Computed values

According to PBE, Nb$_{2}$TaRu$_{3}$ (P4/mmm, No. 123) has an E$_{form}$ of -0.24 eV/atom.
According to MACE-MPA-0 (machine-learned potential), TaCr$_{3}$VN$_{5}$ (Cm, No. 8) (+1.2% uniaxial strain along [010]) has a volume of 9.0 A^3/atom.
At the SevenNet-l3i5 (machine-learned potential) level, AlNbO4 (Cmmm) (+3% uniaxial strain along [001], other dimensions held) shows a lowest Γ-point phonon frequency excluding acoustic modes (imaginary reported as negative) of -164.9 cm⁻¹.
According to PBEsol, MoSO$_{4}$ (Cmmm, No. 65) has a crystal density of 5.054 g/cm3, a mean NN distance of 1.895 Å, a lattice constant a of 6.454 Å, a b-axis lattice constant of 6.508 Å, a lattice parameter c of 3.004 Å and a mean bond length between the S site and its 6 nearest neighbours of 1.957 Å.
Experiment gives RuGe (B20 cubic, P213) a band gap of 0.15 eV (ceramic, electrical resistivity). According to LDA, RuGe (P6$_{3}$/mmc, No. 194) (started as wurtzite) has a calculated bandgap of 0.00 eV.
At the PBE level, CoCdO$_{3}$ (C2/c, No. 15) shows a closest interatomic contact involving cobalt of 1.790 Å.
At the PET-OMAD-S (machine-learned potential) level, Sn3Ge7 (R3m) (remark: without LO-TO splitting) shows a highest optical phonon frequency at Γ of 261 cm⁻¹.
At the LDA level, Zr$_{3}$GeO$_{8}$ (Pmm2, No. 25) shows an E$_{form}$ of -3.32 eV/atom.
According to r²SCAN, a sheet of InGaSe2 (+1.5% biaxial strain in its plane) (remark: without LO-TO splitting) has a highest optical phonon frequency at Γ of 262 cm⁻¹.
According to optB88-vdW, TiReS$_{4}$ (P$\bar{6}$m2, No. 187) (at 6 GPa) has a volume of 17.1 A^3/atom.
According to PBE, Ni$_{2}$CN (P4/mmm, No. 123) has a lowest Γ-point phonon frequency excluding acoustic modes (imaginary reported as negative) of -378.6 cm⁻¹.
At the PBE+D3(BJ) level, Ta3ReS8 (P-6m2) (at 1.5 GPa) shows a volume of 17.9 A^3/atom.
At the PBEsol level, MgPb (Pmma) (-1.5% biaxial strain in the (001) plane) shows a Fermi velocity averaged over the Fermi surface of 11.43 10⁵ m/s, a ΔE vs. the undeformed cell of 3.406 meV per atom and a mean in-plane stress (negative in compression) of -1.401 GPa.
At the PW91 level, Co2Pt2PdNi (C2/m) (at 6 GPa) shows a DOS near E$_{F}$ (about ±0.2 eV) of 1.051 states/eV per atom, a spin polarization near E$_{F}$ of -57.37 % and a maximum site-projected spin moment of 1.891 μB.
At the SevenNet-l3i5 (machine-learned potential) level, BaHgS$_{2}$ (R$\bar{3}$m, No. 166) shows a Hill-averaged shear modulus G$_{H}$ of 2.96 GPa, a Young's modulus (Voigt–Reuss–Hill average) of 8.54 GPa, a single-crystal elastic constant C11 of 24.90 GPa, a single-crystal elastic constant C12 of 18.82 GPa, a single-crystal elastic constant C13 of 24.34 GPa and a single-crystal elastic constant C33 of 54.60 GPa.
At the LDA level, mitrofanovite Pt$_{3}$Te$_{4}$ (R$\bar{3}$m, No. 166) (+3% biaxial strain in the (0001) plane, other dimensions held) shows a DOS near E$_{F}$ (about ±0.2 eV) of 0.358 states/eV per atom.
At the PBE+D3(BJ) level, SbNbS$_{4}$ (P$\bar{6}$m2, No. 187) (+1% biaxial strain in the (0001) plane) (remark: without LO-TO splitting) shows a highest optical phonon frequency at Γ of 365 cm⁻¹.
According to PBE, thortveitite (Sc2Si2O7) (C2/m) (+3% biaxial strain in the (001) plane, other dimensions held) has a m$_{e}$* of 2.25 m0.
According to PBEsol, MgCu$_{6}$Zn (P4/mmm, No. 123) (+1.6% biaxial strain in the (110) plane, other dimensions held) has a DOS near E$_{F}$ (about ±0.2 eV) of 0.299 states/eV per atom, a ΔE vs. the undeformed cell of 5.173 meV per atom and a mean in-plane stress (negative in compression) of 4.438 GPa.
At the PBE level, NaSbO$_{3}$ (P4/mbm, No. 127) (remark: doubtful) shows a hole effective mass m$_{h}$* harmonically averaged over directions of 1.290 m0.
At the PBEsol level, CaN2 (I4/mmm) shows a calculated bandgap of 0.00 eV.
At the PBE level, Si$_{2}$GeSn (Cm, No. 8) shows a volume of 25.2 A^3/atom.
Experimentally, HfO2 (P21/c) has a smallest direct gap of 5.61 eV (monoclinic, powder, 300 K, diffuse reflectance). At the HSE06@PBE level, monoclinic HfO2 (P21/c) shows a calculated minimum direct band gap of 5.916 eV.
In the lab, unstrained ZrN (Fm-3m) shows a volume of 11.99 Å³/atom (diffraction). At the SevenNet-l3i5 (machine-learned potential) level, rock salt ZrN (-0.8% uniaxial strain along [001]) shows a volume of 12.2 A^3/atom.
According to LDA, AuInO$_{2}$ (P4mm, No. 99) (on the lattice of AuGaO2) has a DOS near E$_{F}$ (about ±0.2 eV) of 0.676 states/eV per atom and a Fermi velocity averaged over the Fermi surface of 2.137 10⁵ m/s.
According to PET-OMat-S (machine-learned potential), TiTaRuAl (Pmmm, No. 47) has an E$_{form}$ of -0.37 eV/atom.
According to PBEsol, double perovskite Ba$_{2}$YNbO$_{6}$ (remark: doubtful) has a hole effective mass m$_{h}$* harmonically averaged over directions of 1.419 m0.
According to PBEsol, alpha-PbF$_{2}$ (Pnma, No. 62) (+2.4% biaxial strain in the (001) plane) has a longest F bond length in the first coordination shell of 2.632 Å and a relative change in the (001) interplanar spacing of -2.005 %.
At the LDA level, AuAg$_{2}$ (P$\bar{3}$m1, No. 164) shows a lowest Γ-point phonon frequency excluding acoustic modes (imaginary reported as negative) of 59.87 cm⁻¹.
According to LDA, Si$_{8}$C$_{7}$Ge (P3m1, No. 156) has a DOS near E$_{F}$ (about ±0.4 eV) of 0.111 states/eV per atom.
According to HSE06@PBE, Hf$_{3}$SiO$_{8}$ (Immm, No. 71) (-1.5% biaxial strain in the (100) plane) has a calculated minimum direct band gap of 4.636 eV.
According to SevenNet-0+D3(BJ) (machine-learned potential), Ga2AsSb (Pmc21) (-1% uniaxial strain along [100]) has a volume of 25.5 A^3/atom.